Relaxed structures from a DFT study of Fe on Bi's site in SrBi2Ta2O9 (Cmc21)

They can include metastable forms and reference structures, such as a clean host or a free molecule. Learned potentials proposed many of the starting structures, and made any amorphous part.

A periodic cell (Bi15FeO72Sr8Ta16, charge -1, atomic moments summing to 1.9 μB), relaxed in r2SCAN with forces of up to 0.13 eV/Å left:
112
Lattice="0 0 -11.1166 0 11.1055 -5.5583 12.5713 -2.7764 0" pbc="T T T"
O 10.494 8.378 -15.512
O 1.673 8.336 -15.419
O 6.245 8.488 -15.121
O 8.636 4.537 -14.117
O 3.934 7.353 -14.12
Ta 10.483 4.173 -14.015
O 0.019 6.665 -14.026
Ta 2.103 6.93 -14.002
Sr 0.013 9.741 -14.008
Bi 7.492 6.767 -13.521
Bi 4.99 9.587 -13.55
Bi 4.978 3.868 -13.396
O 10.455 2.689 -12.742
O 2.213 5.44 -12.72
O 10.431 8.236 -12.746
O 1.681 2.716 -12.635
O 10.883 5.496 -12.629
O 1.7 8.266 -12.627
O 6.255 8.237 -12.367
O 6.27 5.429 -12.315
O 6.191 2.575 -12.171
O 8.631 1.011 -11.332
O 0.014 4.41 -11.324
O 8.633 6.555 -11.301
O 3.954 9.309 -11.328
Ta 2.102 9.707 -11.251
O 0.026 9.977 -11.343
Sr 12.553 -1.431 -11.215
Ta 10.48 1.366 -11.242
O 3.92 3.544 -11.202
Ta 2.097 4.105 -11.221
Sr 0.009 6.918 -11.224
Ta 10.478 6.925 -11.244
Bi 5.029 7.159 -10.759
Bi 7.448 -1.097 -10.75
Bi 7.584 4.373 -10.703
Fe 5.101 1.96 -10.505
O 1.997 0.01 -9.951
O 10.457 2.831 -9.959
O 2.138 5.58 -9.953
O 10.496 8.383 -9.959
O 10.885 0.028 -9.856
O 1.598 2.796 -9.852
O 10.924 5.587 -9.869
O 1.7 8.356 -9.864
O 6.201 0.289 -9.649
O 6.295 8.46 -9.563
O 6.287 5.696 -9.543
O 6.445 3.017 -9.36
O 3.944 1.728 -8.864
O 8.617 -1.011 -8.56
O 8.676 4.62 -8.585
O 3.949 7.291 -8.562
Ta 10.445 -1.382 -8.459
Ta 2.139 1.39 -8.505
Ta 10.501 4.171 -8.459
O 0.009 6.657 -8.544
Ta 2.104 6.935 -8.465
O 0.006 1.147 -8.449
Sr -0.001 4.138 -8.41
Sr 0.008 9.719 -8.448
Bi 7.432 1.293 -8.074
Bi 5.083 4.081 -7.977
Bi 7.551 6.822 -7.968
Bi 5.015 9.551 -7.994
O 2.21 -0.087 -7.198
O 10.447 2.696 -7.176
O 2.122 5.472 -7.172
O 10.427 8.24 -7.187
O 10.834 -0.056 -7.062
O 1.823 2.706 -7.083
O 10.905 5.481 -7.074
O 1.681 8.254 -7.083
O 6.236 -0.068 -6.819
O 6.313 5.454 -6.797
O 6.253 8.199 -6.79
O 6.246 2.679 -6.735
O 0.019 4.364 -5.781
O 8.643 6.503 -5.778
O 12.553 7.158 -5.791
O 3.925 9.292 -5.774
O 8.622 1.006 -5.653
Sr 0.017 1.394 -5.697
Ta 10.452 1.363 -5.675
O 3.977 3.835 -5.689
Ta 2.124 4.14 -5.673
Sr 0.009 6.892 -5.657
Ta 10.486 6.914 -5.685
Ta 2.089 9.674 -5.683
Bi 7.533 -1.125 -5.225
Bi 4.998 1.607 -5.172
Bi 5.004 7.146 -5.187
Bi 7.525 4.354 -5.149
O 2.118 0.055 -4.399
O 10.515 2.841 -4.395
O 2.085 5.603 -4.379
O 10.914 0.031 -4.297
O 1.697 2.796 -4.301
O 10.904 5.578 -4.292
O 6.25 0.134 -4.027
O 6.283 5.701 -4.011
O 6.262 2.89 -3.917
O 8.64 -0.999 -3.062
O 0.008 1.123 -2.954
O 3.931 1.768 -2.986
Ta 10.466 -1.378 -2.913
Ta 2.081 1.378 -2.891
Sr 0.005 4.156 -2.892
Bi 7.456 1.254 -2.357
O 2.111 -0.104 -1.627
O 10.879 -0.065 -1.513
O 6.293 -0.192 -1.316

A periodic cell (Bi15FeO72Sr8Ta16, charge +1, atomic moments summing to 3.8 μB), relaxed in r2SCAN with forces of up to 0.15 eV/Å left:
112
Lattice="0 0 -11.1166 0 11.1055 -5.5583 12.5713 -2.7764 0" pbc="T T T"
O 10.507 8.381 -15.5
O 1.697 8.328 -15.421
O 6.211 8.546 -15.111
O 8.641 4.547 -14.102
O 3.941 7.359 -14.088
Ta 10.489 4.168 -14.014
O 0.032 6.658 -14.028
Ta 2.102 6.921 -13.993
Sr 0.012 9.724 -14.02
Bi 7.497 6.742 -13.503
Bi 4.904 9.5 -13.487
Bi 4.961 3.832 -13.35
O 10.487 2.685 -12.741
O 2.266 5.412 -12.725
O 10.42 8.258 -12.747
O 1.703 2.708 -12.64
O 10.886 5.501 -12.638
O 1.697 8.26 -12.626
O 6.285 5.368 -12.301
O 6.251 8.215 -12.335
O 6.079 2.446 -12.012
O 8.648 0.977 -11.374
O 0.059 4.407 -11.321
O 8.635 6.519 -11.296
Ta 10.486 6.935 -11.254
O 3.952 9.297 -11.321
O 0.02 9.987 -11.349
Sr 12.555 -1.442 -11.232
Ta 10.471 1.357 -11.249
Ta 2.067 4.098 -11.213
Sr 0 6.923 -11.225
Ta 2.095 9.703 -11.248
O 3.933 3.423 -11.119
Bi 7.379 -1.081 -10.798
Bi 7.627 4.43 -10.658
Bi 5.021 7.134 -10.716
Fe 5.151 2.019 -10.438
O 2.011 0.004 -9.966
O 10.468 2.823 -9.967
O 2.175 5.574 -9.963
O 10.458 8.388 -9.954
O 10.91 0.019 -9.865
O 1.592 2.79 -9.851
O 10.921 5.592 -9.877
O 1.713 8.358 -9.864
O 6.127 0.478 -9.815
O 6.298 8.472 -9.561
O 6.317 5.733 -9.513
O 6.326 3.075 -9.376
O 3.966 1.754 -9.022
O 8.599 -0.944 -8.558
O 8.669 4.599 -8.578
O 0.022 6.664 -8.563
O 3.959 7.28 -8.553
Ta 10.408 -1.359 -8.474
Ta 2.094 1.375 -8.52
Ta 10.511 4.178 -8.468
Ta 2.099 6.932 -8.464
O 0.07 1.138 -8.445
Sr 0.003 4.148 -8.419
Sr 0.006 9.717 -8.448
Bi 7.451 1.31 -7.969
Bi 4.964 9.518 -8.003
Bi 5.032 4.158 -7.858
Bi 7.572 6.843 -7.935
O 2.255 -0.096 -7.221
O 10.489 2.704 -7.191
O 2.129 5.456 -7.186
O 10.408 8.255 -7.18
O 10.872 -0.059 -7.087
O 1.889 2.692 -7.094
O 10.895 5.491 -7.082
O 1.685 8.242 -7.085
O 6.231 -0.098 -6.869
O 6.312 5.495 -6.753
O 6.259 8.221 -6.774
O 6.24 2.704 -6.709
O 8.615 1.032 -5.832
O 0.029 4.354 -5.79
O 12.552 7.146 -5.787
O 3.929 9.301 -5.807
Sr 0.017 1.402 -5.696
Ta 10.463 1.367 -5.699
O 3.994 3.869 -5.683
Ta 2.122 4.146 -5.665
O 8.641 6.502 -5.744
Sr 0.006 6.898 -5.659
Ta 10.488 6.914 -5.678
Ta 2.09 9.665 -5.688
Bi 7.507 -1.185 -5.272
Bi 4.997 7.16 -5.171
Bi 4.982 1.624 -5.125
Bi 7.537 4.382 -5.096
O 2.112 0.062 -4.417
O 10.495 2.828 -4.402
O 2.096 5.605 -4.384
O 10.881 0.036 -4.322
O 1.711 2.795 -4.31
O 10.906 5.567 -4.297
O 6.286 0.145 -4.084
O 6.26 5.712 -3.975
O 6.26 2.89 -3.837
O 12.563 -1.638 -2.974
O 8.64 -0.899 -3.031
O 3.935 1.742 -2.987
Ta 10.473 -1.373 -2.912
Ta 2.08 1.369 -2.894
Sr 0.005 4.147 -2.902
Bi 7.517 1.134 -2.422
O 2.084 -0.116 -1.646
O 10.909 -0.057 -1.524
O 6.286 -0.226 -1.39

A periodic cell (Bi15FeO72Sr8Ta16, charge +3), relaxed in r2SCAN with forces of up to 0.24 eV/Å left:
112
Lattice="0 0 -11.1166 0 11.1055 -5.5583 12.5713 -2.7764 0" pbc="T T T"
O 10.501 8.405 -15.529
O 1.704 8.342 -15.418
O 6.307 8.568 -15.188
O 3.973 7.383 -14.103
Ta 10.491 4.173 -13.979
O 8.641 4.564 -14.047
O 0.039 6.671 -14.024
Ta 2.107 6.951 -13.998
Sr 0.027 9.742 -14.012
Bi 5.01 3.975 -13.515
Bi 7.58 6.729 -13.468
Bi 4.964 9.461 -13.419
O 10.402 8.25 -12.752
O 10.448 2.672 -12.738
O 2.261 5.46 -12.714
O 1.722 2.736 -12.644
O 10.899 5.506 -12.621
O 1.714 8.293 -12.635
O 6.302 5.391 -12.311
O 6.285 8.18 -12.302
O 6.092 2.623 -12.111
O 8.631 0.911 -11.293
O 0.059 4.454 -11.331
O 8.635 6.479 -11.317
O 3.974 9.306 -11.349
O 0.009 9.984 -11.321
Sr 0.003 1.331 -11.224
Ta 10.448 1.347 -11.229
O 3.936 3.506 -11.169
Ta 1.985 4.151 -11.223
Ta 10.498 6.948 -11.24
Sr 0.006 6.97 -11.21
Ta 2.11 9.725 -11.249
Bi 7.755 -1.629 -10.941
O 4.969 0.661 -10.825
Bi 7.639 4.395 -10.76
Bi 5.027 7.078 -10.701
Fe 5.012 2.22 -10.619
O 10.475 2.84 -9.979
O 10.42 8.414 -9.958
O 2.067 0.023 -9.938
O 10.944 0.047 -9.86
O 1.582 2.804 -9.871
O 2.188 5.586 -9.942
O 10.885 5.611 -9.851
O 1.731 8.368 -9.869
O 6.213 2.872 -9.589
O 6.296 5.596 -9.541
O 6.31 8.384 -9.523
O 3.942 1.945 -8.894
O 8.617 -0.978 -8.705
O 8.625 4.505 -8.586
Ta 10.46 -1.361 -8.471
O 0.029 1.149 -8.459
Ta 2.126 1.421 -8.513
Ta 10.496 4.167 -8.472
O 0.015 6.687 -8.546
O 3.97 7.337 -8.514
Sr 0.003 4.163 -8.411
Ta 2.1 6.961 -8.449
Sr 0.017 9.723 -8.442
Bi 7.592 6.693 -7.985
Bi 4.975 9.459 -7.914
Bi 5.015 4.035 -7.81
Bi 7.661 1.234 -7.722
O 2.236 -0.047 -7.189
O 10.463 2.688 -7.202
O 2.129 5.482 -7.164
O 10.449 8.26 -7.176
O 10.825 -0.053 -7.076
O 1.802 2.734 -7.09
O 10.842 5.489 -7.07
O 1.675 8.272 -7.087
O 6.313 -0.134 -6.8
O 6.354 8.178 -6.778
O 6.343 2.699 -6.712
O 6.31 5.463 -6.728
O 8.619 1.072 -5.813
O 12.57 1.607 -5.766
O 3.922 9.211 -5.832
O -0.001 9.918 -5.762
Sr 0.026 1.4 -5.696
Ta 10.535 1.397 -5.662
O 3.998 3.813 -5.729
Ta 2.13 4.15 -5.667
O 8.615 6.643 -5.72
Sr 0.018 6.936 -5.651
Ta 10.504 6.902 -5.668
Ta 2.101 9.689 -5.677
Bi 5.013 7.132 -5.158
Bi 7.53 -1.247 -5.094
Bi 5.034 1.554 -5.067
Bi 7.56 4.371 -5.098
O 2.124 0.062 -4.395
O 10.491 2.855 -4.396
O 2.123 5.604 -4.375
O 10.85 0.049 -4.302
O 1.703 2.812 -4.312
O 10.882 5.58 -4.282
O 6.281 0.089 -3.926
O 6.295 2.914 -3.887
O 6.265 5.679 -3.932
O 12.568 -1.623 -2.976
O 3.951 1.777 -3.032
Ta 10.497 -1.375 -2.887
O 8.628 -0.929 -2.905
Ta 2.1 1.39 -2.892
Sr 0.01 4.16 -2.894
Bi 7.509 1.135 -2.221
O 2.106 -0.084 -1.622
O 10.922 -0.045 -1.503
O 6.367 -0.292 -1.064

A periodic cell (Bi15FeO72Sr8Ta16, charge +3, atomic moments summing to 2 μB), relaxed in r2SCAN with forces of up to 0.18 eV/Å left:
112
Lattice="0 0 -11.1166 0 11.1055 -5.5583 12.5713 -2.7764 0" pbc="T T T"
O 10.503 8.379 -15.486
O 1.713 8.331 -15.422
O 6.204 8.583 -15.109
O 8.641 4.567 -14.111
O 3.948 7.368 -14.083
Ta 10.494 4.165 -14.014
O 0.032 6.667 -14.041
Ta 2.102 6.918 -13.987
Sr 0.017 9.717 -14.033
Bi 7.508 6.767 -13.541
Bi 4.892 9.492 -13.478
Bi 4.953 3.78 -13.333
O 10.486 2.681 -12.747
O 2.267 5.413 -12.729
O 10.388 8.253 -12.74
O 1.728 2.703 -12.641
O 10.89 5.498 -12.645
O 1.7 8.261 -12.625
O 6.331 5.328 -12.325
O 6.247 8.194 -12.319
O 6.069 2.431 -11.958
O 8.654 0.953 -11.4
O 0.004 9.985 -11.352
Ta 10.474 1.346 -11.256
O 0.068 4.392 -11.325
O 8.645 6.44 -11.282
Ta 10.538 6.936 -11.257
O 3.959 9.279 -11.297
Sr 12.559 -1.445 -11.233
Ta 2.076 4.095 -11.206
Sr 0.013 6.905 -11.236
Ta 2.105 9.7 -11.249
O 3.95 3.434 -11.095
Bi 7.359 -1.073 -10.835
Bi 7.618 4.552 -10.674
Bi 4.976 7.132 -10.69
Fe 5.2 2.067 -10.392
O 2.017 0.011 -9.977
O 10.48 2.812 -9.976
O 2.163 5.582 -9.965
O 10.447 8.374 -9.951
O 10.909 0.008 -9.867
O 6.069 0.565 -9.878
O 1.592 2.788 -9.852
O 10.925 5.58 -9.885
O 1.701 8.361 -9.866
O 6.248 3.081 -9.476
O 6.306 5.737 -9.506
O 6.283 8.456 -9.547
O 3.976 1.793 -9.04
O 8.651 4.551 -8.663
O 0.013 6.67 -8.552
O 3.961 7.297 -8.555
Ta 10.395 -1.352 -8.47
O 8.594 -0.914 -8.527
Ta 2.087 1.37 -8.515
Ta 10.539 4.158 -8.483
Ta 2.098 6.936 -8.466
O 0.094 1.131 -8.431
Sr 0.009 4.142 -8.434
Sr 0.003 9.716 -8.437
Bi 4.947 9.538 -7.998
Bi 7.526 1.262 -7.869
Bi 7.542 6.864 -7.901
Bi 4.956 4.146 -7.738
O 2.273 -0.108 -7.223
O 10.487 2.698 -7.203
O 2.14 5.453 -7.198
O 10.407 8.259 -7.174
O 10.886 -0.061 -7.091
O 1.912 2.693 -7.091
O 10.828 5.49 -7.095
O 1.687 8.24 -7.085
O 6.254 -0.126 -6.855
O 6.248 2.703 -6.727
O 6.27 5.518 -6.734
O 6.273 8.264 -6.75
O 8.62 1.04 -5.885
O 0.033 4.359 -5.8
O 12.542 7.125 -5.791
O 3.935 9.311 -5.824
Sr 0.03 1.403 -5.698
Ta 10.489 1.366 -5.696
O 4.001 3.906 -5.703
Ta 2.097 4.153 -5.661
O 8.617 6.522 -5.727
Sr 0.003 6.917 -5.656
Ta 10.471 6.921 -5.667
Ta 2.091 9.663 -5.685
Bi 7.49 -1.258 -5.276
Bi 5 1.59 -5.112
Bi 7.531 4.398 -5.064
Bi 4.982 7.184 -5.149
O 2.103 0.062 -4.424
O 10.49 2.824 -4.41
O 2.093 5.608 -4.387
O 10.874 0.035 -4.328
O 1.725 2.801 -4.31
O 10.895 5.564 -4.306
O 6.31 0.129 -4.099
O 6.254 5.739 -3.954
O 6.254 2.891 -3.83
O 12.56 -1.633 -2.983
O 8.642 -0.891 -3.014
O 3.947 1.727 -2.995
Ta 10.486 -1.382 -2.908
Ta 2.08 1.363 -2.893
Sr 0.017 4.147 -2.887
Bi 7.583 1.09 -2.468
O 2.077 -0.122 -1.655
O 10.92 -0.06 -1.531
O 6.296 -0.206 -1.411

A periodic cell (Bi15FeO72Sr8Ta16, charge +3, atomic moments summing to 3.7 μB), relaxed in r2SCAN with forces of up to 0.15 eV/Å left:
112
Lattice="0 0 -11.1166 0 11.1055 -5.5583 12.5713 -2.7764 0" pbc="T T T"
O 10.544 8.402 -15.498
O 1.69 8.348 -15.42
O 6.272 8.531 -15.184
O 8.633 4.554 -14.063
O 3.954 7.371 -14.117
Ta 10.483 4.161 -13.989
O 0.021 6.675 -14.042
Sr 12.565 6.937 -14.021
Ta 2.089 6.95 -14.004
Bi 4.987 3.929 -13.45
Bi 7.537 6.729 -13.495
Bi 4.944 9.472 -13.451
O 10.461 2.674 -12.733
O 2.228 5.454 -12.733
O 10.416 8.258 -12.749
O 1.733 2.729 -12.64
O 10.891 5.501 -12.63
O 1.701 8.285 -12.637
O 6.304 5.367 -12.313
O 6.269 8.183 -12.317
O 5.98 2.458 -12.08
O 0.025 10 -11.353
O 8.649 0.908 -11.317
O 0.051 4.416 -11.315
O 8.641 6.481 -11.303
O 3.966 9.277 -11.35
Sr 12.569 -1.433 -11.244
Ta 10.463 1.344 -11.228
Ta 2.039 4.152 -11.223
Sr 0.009 6.939 -11.218
Ta 10.509 6.947 -11.25
Ta 2.107 9.714 -11.244
O 3.945 3.621 -11.135
Bi 7.659 -1.648 -10.998
Bi 7.667 4.448 -10.732
Bi 5.014 7.096 -10.701
Fe 5.038 2.234 -10.51
O 5.493 0.57 -10.237
O 2.067 0.029 -9.972
O 10.468 2.833 -9.972
O 2.134 5.62 -9.959
O 10.445 8.398 -9.953
O 1.631 2.814 -9.854
O 10.911 5.608 -9.87
O 1.72 8.382 -9.863
O 10.938 0.022 -9.848
O 6.254 2.998 -9.535
O 6.321 5.662 -9.527
O 6.299 8.411 -9.53
O 3.986 1.897 -9.056
O 8.575 -0.995 -8.623
O 8.641 4.556 -8.615
Ta 10.38 -1.352 -8.475
Ta 2.03 1.369 -8.507
Ta 10.512 4.172 -8.474
O -0.001 6.699 -8.54
Ta 2.101 6.957 -8.454
O 3.964 7.321 -8.519
O 0.101 1.135 -8.433
Sr 0.013 4.172 -8.425
Sr 0.003 9.728 -8.438
Bi 7.601 6.731 -7.991
Bi 4.977 9.502 -7.92
Bi 7.582 1.251 -7.793
Bi 5.033 4.12 -7.791
O 2.304 -0.076 -7.225
O 10.47 2.705 -7.202
O 2.12 5.474 -7.183
O 10.456 8.275 -7.17
O 10.855 -0.06 -7.094
O 1.89 2.715 -7.095
O 10.824 5.506 -7.073
O 1.664 8.263 -7.088
O 6.267 -0.119 -6.819
O 6.322 8.156 -6.774
O 6.312 2.712 -6.721
O 6.33 5.474 -6.737
O 8.616 1.07 -5.888
O 0 4.364 -5.792
O 12.567 7.148 -5.773
O 3.917 9.206 -5.834
Sr 0.013 1.413 -5.678
Ta 10.519 1.389 -5.685
O 4.01 3.889 -5.705
Ta 2.135 4.156 -5.668
O 8.607 6.696 -5.71
Sr 0.002 6.925 -5.66
Ta 10.494 6.914 -5.665
Ta 2.096 9.679 -5.689
Bi 7.494 -1.235 -5.143
Bi 5.021 1.566 -5.066
Bi 7.54 4.35 -5.063
Bi 4.974 7.108 -5.141
O 2.128 0.079 -4.426
O 10.479 2.838 -4.403
O 2.096 5.62 -4.393
O 10.841 0.045 -4.317
O 1.71 2.821 -4.315
O 10.87 5.572 -4.294
O 6.272 0.103 -3.966
O 6.278 2.917 -3.873
O 6.246 5.677 -3.935
O 0.005 1.161 -2.986
O 3.945 1.774 -3.035
Ta 10.488 -1.372 -2.894
O 8.628 -0.938 -2.934
Ta 2.091 1.387 -2.895
Sr 0.011 4.158 -2.891
Bi 7.517 1.087 -2.212
O 2.11 -0.101 -1.648
O 10.921 -0.045 -1.517
O 6.388 -0.357 -1.144

A periodic cell (Bi15FeO72Sr8Ta16, charge -3), relaxed in r2SCAN with forces of up to 0.26 eV/Å left:
112
Lattice="0 0 -11.1166 0 11.1055 -5.5583 12.5713 -2.7764 0" pbc="T T T"
O 10.443 8.361 -15.464
O 1.67 8.366 -15.414
O 6.286 8.423 -15.125
O 12.55 3.94 -14.103
O 8.605 4.567 -14.081
O 3.929 7.351 -14.097
Ta 10.458 4.19 -14.024
Ta 2.07 6.962 -14.028
Sr 12.56 6.972 -14.014
Bi 7.534 6.724 -13.535
Bi 5.017 9.534 -13.55
Bi 5.005 3.923 -13.428
O 10.489 2.759 -12.673
O 2.016 5.542 -12.687
O 10.458 8.304 -12.677
O 1.716 2.762 -12.621
O 10.885 5.538 -12.634
O 1.65 8.305 -12.634
O 6.269 8.219 -12.351
O 6.362 2.664 -12.302
O 6.273 5.449 -12.324
O 8.665 0.919 -11.399
O 3.968 4.02 -11.381
O 3.927 9.331 -11.378
O 8.606 6.568 -11.332
O 12.549 7.182 -11.253
Sr 0.025 1.394 -11.209
Ta 10.493 1.374 -11.246
O 12.564 1.623 -11.243
Ta 2.119 4.169 -11.235
Sr 12.559 4.151 -11.229
Ta 10.46 6.928 -11.24
Ta 2.069 9.703 -11.246
Fe 5.896 1.426 -10.922
Bi 7.576 -1.249 -10.754
Bi 5.017 7.122 -10.753
Bi 7.533 4.306 -10.734
O 2.112 0.033 -9.878
O 10.881 0.032 -9.852
O 10.403 2.804 -9.894
O 2.081 5.604 -9.892
O 10.856 5.575 -9.85
O 1.668 8.356 -9.852
O 10.451 8.367 -9.897
O 1.779 2.814 -9.829
O 6.337 0.133 -9.619
O 6.249 5.627 -9.573
O 6.268 8.426 -9.558
O 6.328 2.801 -9.538
O 8.619 -1.019 -8.593
O 12.544 -1.613 -8.522
Ta 10.484 -1.37 -8.467
Sr 12.566 1.393 -8.451
O 12.54 3.912 -8.5
Ta 10.46 4.177 -8.459
O 8.6 4.58 -8.51
Sr 12.553 6.952 -8.452
O 3.926 7.361 -8.533
Ta 2.138 1.41 -8.444
Ta 2.079 6.966 -8.449
O 3.94 1.766 -8.185
Bi 4.98 3.827 -8.092
Bi 7.531 1.214 -8.033
Bi 7.499 6.726 -7.967
Bi 4.987 9.559 -7.937
O 2.018 -0.042 -7.117
O 10.857 -0.016 -7.069
O 1.606 2.761 -7.068
O 10.423 2.75 -7.109
O 2.095 5.524 -7.117
O 10.879 5.533 -7.074
O 1.644 8.312 -7.072
O 10.456 8.308 -7.125
O 6.283 -0.11 -6.808
O 6.316 2.688 -6.78
O 6.226 5.452 -6.779
O 6.28 8.254 -6.77
O 3.913 3.712 -5.752
O 8.603 6.575 -5.792
O 3.92 9.273 -5.798
Sr 12.553 -1.403 -5.68
O 8.606 0.968 -5.692
Ta 10.45 1.374 -5.675
O 12.548 1.659 -5.708
Ta 2.075 4.139 -5.687
Sr 12.551 4.162 -5.669
Ta 10.461 6.935 -5.69
O 12.561 7.206 -5.72
Ta 2.084 9.721 -5.674
Bi 7.524 -1.207 -5.209
Bi 4.993 1.605 -5.212
Bi 7.478 4.327 -5.227
Bi 5.016 7.1 -5.204
O 2.119 0.03 -4.344
O 10.896 0.028 -4.289
O 1.652 2.803 -4.289
O 10.427 2.813 -4.333
O 2.113 5.586 -4.342
O 10.855 5.59 -4.298
O 6.258 0.07 -3.993
O 6.309 2.839 -4.014
O 6.261 5.655 -4.006
O 8.621 -0.977 -2.978
O 3.94 1.781 -3.04
Ta 10.485 -1.362 -2.904
O 0.008 1.13 -2.946
Ta 2.086 1.406 -2.904
Sr 0.005 4.195 -2.894
Bi 7.569 1.184 -2.484
O 2.103 -0.032 -1.566
O 10.936 -0.026 -1.526
O 6.244 -0.036 -1.184

A periodic cell (Bi15FeO72Sr8Ta16, charge -3, atomic moments summing to 3.9 μB), relaxed in r2SCAN with forces of up to 0.21 eV/Å left:
112
Lattice="0 0 -11.1166 0 11.1055 -5.5583 12.5713 -2.7764 0" pbc="T T T"
O 10.49 8.344 -15.47
O 1.663 8.325 -15.433
O 6.257 8.463 -15.118
O 8.624 4.547 -14.118
O 3.939 7.349 -14.136
Ta 10.487 4.172 -14.034
O 0.007 6.671 -14.033
Ta 2.092 6.937 -14.028
Sr 0.011 9.74 -14.034
Bi 5.009 9.582 -13.556
Bi 7.506 6.762 -13.524
Bi 4.964 3.884 -13.405
O 1.661 2.748 -12.656
O 10.447 2.739 -12.69
O 2.171 5.504 -12.673
O 1.684 8.301 -12.651
O 10.437 8.286 -12.691
O 10.897 5.523 -12.649
O 6.267 8.233 -12.365
O 6.271 5.442 -12.319
O 6.209 2.585 -12.248
O 8.62 0.988 -11.335
Ta 10.487 1.364 -11.26
O 3.939 3.611 -11.274
O 0 4.416 -11.305
O 8.628 6.522 -11.305
Sr 0.012 6.92 -11.256
Ta 10.489 6.918 -11.262
O 3.957 9.307 -11.327
Ta 2.099 9.703 -11.27
O 0.016 9.979 -11.321
Sr 12.56 -1.424 -11.241
Ta 2.096 4.111 -11.248
Bi 5.025 7.161 -10.76
Bi 7.492 -1.12 -10.738
Bi 7.578 4.397 -10.694
Fe 5.189 1.929 -10.508
O 2.023 -0.016 -9.908
O 10.89 0.012 -9.871
O 1.616 2.781 -9.874
O 10.442 2.796 -9.914
O 2.118 5.546 -9.905
O 10.931 5.566 -9.882
O 1.689 8.338 -9.878
O 10.482 8.344 -9.914
O 6.222 0.184 -9.585
O 6.292 8.458 -9.565
O 6.272 5.69 -9.546
O 6.409 2.981 -9.381
O 3.969 1.755 -8.772
O 8.618 -1 -8.555
O 8.662 4.635 -8.592
O 3.951 7.301 -8.562
Ta 10.466 -1.382 -8.478
O 0.002 1.143 -8.459
Ta 2.148 1.396 -8.52
O 12.569 3.881 -8.528
Ta 10.504 4.169 -8.481
Ta 2.099 6.94 -8.486
Sr 0.009 9.719 -8.476
Sr 0.004 4.137 -8.449
Bi 7.469 1.253 -8.042
Bi 5.059 4.055 -7.951
Bi 7.562 6.788 -7.956
Bi 5.02 9.541 -7.973
O 2.192 -0.032 -7.143
O 10.859 -0.027 -7.086
O 1.77 2.74 -7.105
O 10.435 2.747 -7.128
O 2.114 5.523 -7.122
O 10.913 5.514 -7.094
O 1.668 8.288 -7.102
O 10.436 8.289 -7.139
O 6.243 -0.077 -6.802
O 6.311 5.437 -6.791
O 6.26 8.192 -6.788
O 6.252 2.671 -6.74
O 0.004 4.383 -5.767
O 8.633 6.509 -5.796
O 12.558 7.168 -5.769
O 3.931 9.276 -5.774
O 8.612 0.992 -5.693
Sr 0.013 1.388 -5.726
Ta 10.458 1.361 -5.701
O 3.967 3.808 -5.724
Ta 2.102 4.138 -5.697
Sr 0.005 6.902 -5.689
Ta 10.491 6.913 -5.706
Ta 2.083 9.68 -5.704
Bi 7.551 -1.132 -5.196
Bi 4.999 1.598 -5.171
Bi 5 7.143 -5.179
Bi 7.542 4.342 -5.145
O 2.11 0.018 -4.352
O 10.503 2.8 -4.351
O 10.912 0.012 -4.316
O 1.678 2.782 -4.319
O 2.084 5.564 -4.34
O 10.9 5.564 -4.309
O 6.246 0.122 -4.012
O 6.268 2.886 -3.95
O 6.294 5.693 -4.014
O 8.628 -0.998 -3.055
O 3.931 1.786 -3
Ta 10.474 -1.379 -2.929
O 0.001 1.122 -2.949
Ta 2.073 1.386 -2.916
Sr -0.001 4.162 -2.92
Bi 7.478 1.239 -2.353
O 2.111 -0.046 -1.573
O 10.89 -0.036 -1.534
O 6.285 -0.178 -1.277
